DFT results

[DFT (r2SCAN)] Zn4SSeTe2 [Cm, no. 8], Zn_{S}^{0} center, calculated in a cell of 32 atoms (remark: doubtful): calculated ε(lowest unoccupied) − ε(highest occupied) = 0.624 eV
[DFT (PBE)] Ge2Bi2Te5 [Cm, no. 8] (remark: doubtful: the gap is so narrow that the bands may be inverted): conduction-band effective mass = 0.16 m_e
[DFT-LDA] MoW3Se6Te2 [Pmm2, no. 25], P_{Se} center (site 3 of 3), site fraction 1/12 (remark: doubtful): total spin magnetic moment of the cell = 0.250 μ_B, maximum site-projected spin moment = 0.052 μ_B
[r²SCAN+D3(BJ)-ATM] β-Y2Si2O7 [C2/m], neutral Si vacancy, 33-atom cell: total spin magnetic moment of the cell = 4 μ_B, maximum site-projected spin moment = 0.948 μ_B
[DFT (r2SCAN)] Sc4InAl2GaN8 [P2/m]: conduction-band effective mass = 0.33 m_e
[DFT (PBE)] Bi2O2Se [I4/mmm, no. 139], Sb_{Se} center, site fraction 1/5: lattice parameter a = 3.936 Å, c-axis length = 12.65 Å, avg. dopant–NN distance (20 neighbors) = 3.619 Å, per-atom volume change ΔV/V_0 = 2.451 %
[DFT (r2SCAN)] NbZrHf3C3N2 [Imm2, no. 44]: volume per atom = 12.0 Å³ per atom
[DFT (PBE)] L10 AgAu (110) [P4/mmm, no. 123], 10.3 Å slab: N(E) within ~0.2 eV of E_F = 0.255 states/eV per atom
[r²SCAN+D3(BJ)] Sn3TiNa8O12 [C2, no. 5] (remark: doubtful: it includes the strain energy of another functional's geometry): mixing enthalpy with respect to C2/c Na2TiO3 and C2/c Na2SnO3 = 13.22 meV atom⁻¹
[rVV10] SnZrSe4 [P2/m, no. 10]: N(E) within ~0.2 eV of E_F = 0.244 states/eV per atom
[r²SCAN+D3(BJ)] PtHfS4 [C2/m, no. 12], two-dimensional (2D) nanosheet, 2L: average nearest-neighbour interatomic distance = 2.424 Å, geometric thickness (center to center of the outermost atoms) = 8.933 Å, mean layer spacing = 5.795 Å
[PET-OMat-S (machine-learned potential)] high-temperature clinoenstatite (MgSiO3), (001)-oriented surface, 9.9 Å slab: E_surf = 1.07 J/m^2
[DFT (PBE)] FeAl2Co3 [P-3m1, no. 164]: ρ = 6.866 g/cm3, average nearest-neighbour interatomic distance = 2.449 Å, lattice parameter a = 4.022 Å, c-axis length = 4.948 Å, avg. distance from Al to its 8 NNs = 2.469 Å, avg. distance from Fe to its 8 NNs = 2.462 Å
[DFT (PBEsol)] FeSb2 [Pnnm, no. 58]: volume per atom = 19.3 Å³ per atom [measured: volume = 20.32 Å³/atom (diffraction)]
[HSE03] zinc-blende AlP [F-43m]: calculated maximum gap around the Fermi energy = 2.107 eV, calculated ε(lowest unoccupied) − ε(highest occupied) = 2.107 eV [measured: band gap = 2.42 eV (cubic)]
[SCAN] SnO2 (0001) [P3_221, no. 154], 6.3 Å slab: E_vac − E_CBM = 6.39 eV [measured: SnO2 (phase not stated): electron affinity = 4.3 eV (conduction band minimum relative to vacuum)]